With r2SCAN, we obtain for hexagonal Ba₅Ga₅Sb (space group P6̄m2) a bulk modulus of 33 GPa.

With r²SCAN+U, we obtain for V4Si4O13 (space group P-1) a bulk modulus of 126 GPa.

With r2SCAN, we obtain for tetragonal Cu₁₆Fe₇InSn₈Se₃₂ (space group I4̄2m) a bulk modulus of 63 GPa.

Calculations on cubic V₆CrGe (space group Pm3̄) with r2SCAN yield a bulk modulus of 179 GPa.

Calculations on NiCuAl (space group P3m1) with r2SCAN yield a bulk modulus of 170 GPa.

With r2SCAN, we obtain for B2 MgRh a bulk modulus of 128 GPa.

Calculations on orthorhombic LaSBr (space group Pbca) with r2SCAN yield a bulk modulus of 47 GPa.

Calculations on orthorhombic ErPd₂Ge (space group Pnma) with r2SCAN yield a bulk modulus of 132 GPa.

With r2SCAN, we obtain for vacancy-ordered double perovskite Cs₂SnBr₆ (space group Fm3̄m) a bulk modulus of 11 GPa. Experiment gives it a bulk modulus of 11 GPa (powder, synchrotron X-ray diffraction to 20 GPa).

Calculations on orthorhombic YZrNi₂ (space group Pmma) with r2SCAN yield a bulk modulus of 106 GPa.

With r2SCAN, we obtain for rhombohedral IrPt (space group R3̄m) a bulk modulus of 316 GPa. In the lab, Ir0.5Pt0.5 (fcc solid solution, Fm-3m) shows a bulk modulus of 321 GPa (300 K, synchrotron XRD in diamond anvil cell).

With r2SCAN, we obtain for tetragonal W₄Mo₅ (space group I4/mmm) a bulk modulus of 295 GPa.